When orthorhombic Cd3MgO4 (space group Amm2) is calculated with MACE-MPA-0 (machine-learned potential), the cell volume per atom is 16.5 Å^3/atom. When monoclinic SnSiO4 (space group P2_1) is calculated with GGA-PBEsol, the cell volume per atom is 14.6 Å^3/atom. When orthorhombic VTaS5 (space group Pmm2) is calculated with r²SCAN+D3(BJ), the cell volume per atom is 24.3 Å^3/atom. When cubic CaSr (space group Pm-3m) is calculated with GGA-PBE, the cell volume per atom is 45.9 Å^3/atom. When InGaAlAs3 (space group P3m1) is calculated with revPBE, the cell volume per atom is 26.6 Å^3/atom. When trigonal Sn3RbCs2Br9 (space group P-3m1) is calculated with GGA-PBE, the cell volume per atom is 40.7 Å^3/atom. When MgZn2O3 (space group Imm2) is calculated with r²SCAN, the cell volume per atom is 11.8 Å^3/atom. When orthorhombic GaTeCl (space group Pnnm) is calculated with r²SCAN+D3(BJ), the cell volume per atom is 28.8 Å^3/atom. As measured, it has a volume of 28.80 Å³/atom (diffraction). We ran GGA-PBEsol on monoclinic BaN2 (barium diazenide) (space group C2/c) and found that its cell volume per atom is 17.8 Å^3/atom. Experimentally, BaN2 (C2/c) has a volume of 18.37 Å³/atom (295 K, diffraction). When ilmenite-type calcium metastannate is calculated with r²SCAN, the cell volume per atom is 13.5 Å^3/atom. When CaSnO3 (R-3) is measured, the volume is 13.29 Å³/atom (diffraction). We ran LDA on tetragonal Pb2ZrTiO6 (lead zirconate titanate 50/50) (space group I4mm) and found that its cell volume per atom is 12.9 Å^3/atom. When SiGeO4 (space group P21/c) is calculated with GGA-PBE, the cell volume per atom is 8.9 Å^3/atom. When KO3Cl phase II (space group R3m) is calculated with GGA-PBEsol, the cell volume per atom is 16.3 Å^3/atom. As measured, KO3Cl (P21/m) has a volume of 17.05 Å³/atom (diffraction). We ran GFN1-xTB (tight binding) on orthorhombic SnSi11 (space group Pmm2) and found that its cell volume per atom is 22.6 Å^3/atom. When rhombohedral BiYSSe2 (space group R3m) is calculated with LDA, the cell volume per atom is 25.8 Å^3/atom. When HfTiO4 (space group P2/c) is calculated with PBE+U, the cell volume per atom is 13.2 Å^3/atom.